Computed values

crystal & symmetry & theory & ΔHf [eV/atom] & experiment \\
\hline
cubic BaO & F-43m & DFT-r2SCAN & -2.7 & BaO (Fm-3m): formation enthalpy -548 kJ/mol (quoted experimental value) \\